First-principles data

Within hybrid DFT (HSE06), Hf3O3N2 in Cmcm is found to have a calculated electronic band gap of 4.6 eV.
Within r2SCAN+rVV10, Hg2Zn2TeSe3 in C2 is found to have a calculated electronic band gap of 0.4 eV.
FeWO4Cl in P4/nmm was studied in HSE06+D3, where its calculated electronic band gap equals 3.7 eV.
Within hybrid DFT (HSE06), K2AgF4 in P21/c is found to have a calculated electronic band gap of 3.0 eV.
Co4SnSb12 in Im-3 was studied in DFT (r2SCAN), where its calculated electronic band gap equals 0.0 eV.
Tl2MnSiTe4 in I-42m was studied in hybrid DFT (HSE06), where its calculated electronic band gap equals 1.0 eV.
Ag3P11 in Cm was studied in hybrid DFT (HSE06), where its calculated electronic band gap equals 1.4 eV.
CaMoO4 in F-43m was studied in hybrid DFT (HSE06), where its calculated electronic band gap equals 6.0 eV. Experiment gives CaMoO4 (I41/a) a band gap of 3.87 eV (powder, optical band gap).
Within hybrid DFT (HSE06), Cu2InGaS4 in I-42m is found to have a calculated electronic band gap of 1.5 eV.
PdSe6I2 in P-1 was studied in DD-r2SCANH with spin-orbit coupling, where its calculated electronic band gap equals 1.1 eV.
Sc4Hf3O12 in P-1 was studied in GW (G0W0@r2SCAN), where its calculated electronic band gap equals 6.7 eV.
Tl2BaTe2 in R-3m was studied in r2SCAN+rVV10, where its calculated electronic band gap equals 1.6 eV.
Within DFT (r2SCAN), BiMg2O4 in Fd-3m is found to have a calculated electronic band gap of 0.0 eV.
MnAl2Te4 in I-42m was studied in hybrid DFT (HSE06), where its calculated electronic band gap equals 2.0 eV.
LaAlH6 in R-3m was studied in hybrid DFT (HSE06), where its calculated electronic band gap equals 3.4 eV.
HfZnAl in Imma was studied in OFR2, where its calculated electronic band gap equals 0.0 eV.
Within hybrid DFT (HSE06), Sr3SnS4 in Cmmm is found to have a calculated electronic band gap of 2.7 eV.
Within hybrid DFT (HSE06), PbBiSe2Br in C2/m is found to have a calculated electronic band gap of 1.5 eV.
Ruddlesden-Popper Ba2PbO4 in I4/mmm was studied in hybrid DFT (HSE06), where its calculated electronic band gap equals 2.5 eV. When Ba2PbO4 (I4/mmm) is measured, the band gap is 1.7 eV (tetragonal, powder).
Within hybrid DFT (HSE06), CaH4P2O8 in P-1 is found to have a calculated electronic band gap of 7.7 eV.
C6ON2S4F in Cmc21 was studied in hybrid DFT (HSE06), where its calculated electronic band gap equals 0.0 eV.
calcite-type InBO3 in R-3c was studied in hybrid DFT (HSE06), where its calculated electronic band gap equals 4.8 eV. When it is measured, the band gap is 5.4 eV (powder).
Within hybrid DFT (HSE06), KLi2FeO3 in Cmcm is found to have a calculated electronic band gap of 4.5 eV.
pyrite-type MgSe2 in Pa-3 was studied in hybrid DFT (HSE06), where its calculated electronic band gap equals 2.6 eV.